Calculated properties

## L12 ScGa₃ in Pm-3m
GGA-PBEsol results
volume per atom: 16.6 Å^3/atom
measured: volume = 17.17 Å³/atom (diffraction)

## Ba₄GaTaO₈ in C2/m, under uniaxial strain of +1.2% in the [100] direction
r²SCAN results
computed bandgap: 3.52 eV